We ran r2SCAN+U on TlFeCrF6 (Imma) (remark: the magnetic order is undecided) and found that its net magnetic moment is 0.0 μB/atom.
When KNiRuO4 (Pm) is calculated with HSE06 hybrid DFT, the volume is 14 Å³/atom.
We ran r2SCAN meta-GGA on FeCr2O4 (I41/amd) and found that its calculated least direct gap is 0.47 eV. Experimentally, FeCr2O4 (Fddd) has a band gap of 2.5 eV (single crystal, 10 K, optical conductivity onset from reflectivity).
When Rb3Mn4CuP4 (I4/mmm) is calculated with r2SCAN meta-GGA, the formation energy is -0.6 eV/atom.
We ran GGA-PBE on InGaO3 (Pnma) (spin-paired calculation) and found that its shear modulus is 73 GPa and its Young's modulus is 192 GPa.
When Mn3Fe2Ti3O12 (P1) is calculated with r2SCAN+U, the calculated band gap is 1.4 eV.
We ran HSE06 hybrid DFT on KLiGeF6 (P312) and found that its calculated band gap is 8.9 eV.
We ran r2SCAN meta-GGA on LiRhSiO4 (P4122) and found that its density is 5.00 g/cm³, its energy above competing phases is 24 meV/atom and its cohesive energy is 5.41 eV/atom.